Ga₂SrB₂O₇ in #155, Al substituting for B, substitution level 1/8 | r2SCAN+rVV10 (remark: doubtful: it includes the strain energy of another functional's geometry) | substitutional energy: 0.3 eV
Ti6ZnBi in Pm-3, In substituting for Bi, 1 in 4 | OFR2 (remark: doubtful: it includes the strain energy of another functional's geometry) | substitutional energy: -0.1 eV
Y₈PTe₄Se₃ in #166 | HSE | density of electronic states g(E) within roughly 0.4 eV on either side of the Fermi level: 0.319 states/eV per atom
Ga₃AlIrCo₃ in #47 | r²SCAN | ν_H: 0.306 | polycrystalline longitudinal elastic wave velocity v_l: 5.722 km/s | transverse elastic wave velocity in the polycrystal: 3.027 km/s | θ_D from the mean sound velocity: 438.4 K
Ga₄InCuO₈ in #216 | HSE | maximum local spin moment: 0.000 Bohr magnetons
Al₄Ga₃P₂As₅ in #160, neutral antisite Al on the Ga sublattice (site 1 of 3), 56-atom cell, chemical potentials of the pure elements | GGA-PBEsol | E_f: -0.3 eV
Ir3Pt in I4/mmm, neutral C interstitial, 32-atom cell | rev-vdW-DF2 | density of electronic states g(E) within roughly 0.4 eV on either side of the Fermi level: 1.078 states/eV per atom
(101̄0)-oriented Cd₂Yb surface in #194, 5.1-Å-thick slab | r²SCAN | work function: 3.2 eV
SnPt₂Y in #194 | SevenNet-l3i5 (machine-learned potential) | cell volume per atom: 21 Å3/atom
Ni₄Co₅Ir in #156, Pd substituting for Ni (site 2 of 4), 8.33% Pd doping | r²SCAN | density of electronic states g(E) within roughly 0.4 eV on either side of the Fermi level: 0.893 states/eV per atom | spin polarization near E_F: -62.18 % | net μ_spin per cell: 37.75 Bohr magnetons | maximum local spin moment: 2.097 Bohr magnetons
ordered In₀.₇₅Al₀.₂₅P in #121 | PBE0-1/3 | theoretical largest eigenvalue gap in the neighborhood of the Fermi level: 3.149 eV | theoretical electronic gap between occupied and empty levels: 3.149 eV; vs lab value: In0.75Al0.25P (alloy, P63mc): band gap 2.05 eV (nanostructure, 300 K, cathodoluminescence)
Y2Rh3Si in R-3m, neutral Y vacancy, 24-atom cell, from the pure elements | r2SCAN+D3(BJ) | E_f: 2.3 eV
ordered Hf₀.₅Zr₀.₅Se₀.₅Te₁.₅ in #8, 2D slab, 2 ML | r²SCAN | work function: 4.9 eV
YWO4 in C2/c, Ti substituting for Y, 1 in 4 | LDA+U | density of electronic states g(E) within roughly 0.4 eV on either side of the Fermi level: 0.453 states/eV per atom | spin polarization near E_F: 11.48 % | net μ_spin per cell: 2.627 Bohr magnetons | maximum local spin moment: 1.049 Bohr magnetons
MnTiSc₂Si₂ in #115 | GGA-PBEsol | magnetic moment: 0.1 μB/atom
Zn₃Cd₃SeTe₅ in #156, neutral antisite Cd on the Te sublattice (site 5 of 5), 36-atom simulation cell | LAK | theoretical largest eigenvalue gap in the neighborhood of the Fermi level: 0.614 eV | theoretical electronic gap between occupied and empty levels: 0.614 eV
(100)-oriented ordered In₀.₂Al₀.₈P₀.₄As₀.₆ surface in #44, 4.0-Å-thick slab | r²SCAN | ionisation energy: 5.4 eV
Al₃Cu₂NiZrSc₂ in #38, neutral antisite Sc on the Cu sublattice, 36-atom cell, chemical potentials of the pure elements | r²SCAN | E_f: 2.6 eV
HgTeCl in #2, 2D slab, 2 ML | HSE06+D3 | electron affinity (EA): 4.1 eV
(010)-oriented ZnRhSr surface in #62, 9.0-Å-thick slab | r2SCAN+D3(BJ)-ATM | theoretical energy gap: 0.0 eV
TaNb7P8 in Cmm2 | MACE-MPA-0 (machine-learned potential) | bulk modulus B_0: 207 GPa
Pd₄Pt₂Y₂B in #139, neutral missing B atom, 36-atom cell, chemical potentials of the pure elements | r²SCAN | E_f: -0.1 eV
SnZrS₃Se in #44 | r²SCAN | a-axis length: 7.405 angstrom | b: 7.516 angstrom | c: 10.65 angstrom
Cu₂UBa₂S₅ in #12 | r²SCAN | maximum local spin moment: 2.076 Bohr magnetons
(110)-oriented AuSb surface in #225, 8.0-Å-thick slab | HSE12s | theoretical energy gap: 0.0 eV
Pd₃Cu₅Co in #44 | r²SCAN (remark: doubtful: it includes the strain energy of another functional's geometry) | mixing energy relative to CoPd₈ and CoCu₈ in the I4/mmm structure: -56.83 meV/atom
(010)-oriented CuScSrTe₃ surface in #11, 10.5-Å-thick slab | HSE | surface energy: 0.6 J m⁻²
RuIrPd in P3m1, (11-20) surface, 5.4 Å film | PET-OMAD-S (machine-learned potential) | surface energy: 2.8 J m⁻²
GaRbBr₆ in #1, Cl substituting for Br (site 1 of 6), 2.78% Cl doping | r²SCAN | a-axis length: 6.382 angstrom | b: 6.839 angstrom | c: 7.436 angstrom | ⟨d_NN⟩ at the dopant site: 2.184 angstrom | relative change in volume per atom: -0.362 %
GaCo₆MgC₂ in #225, neutral missing C atom, 40-atom cell, chemical potentials of the pure elements | r2SCAN+rVV10 | E_f: 1.0 eV
CrMn2Si in P4/mmm, (110) surface, 3.9 Å film | PBEsol+SOC (remark: doubtful) | work function: 4.9 eV
TaZrCrC₃ in #44 | r²SCAN | magnetic moment: 0.4 μB/atom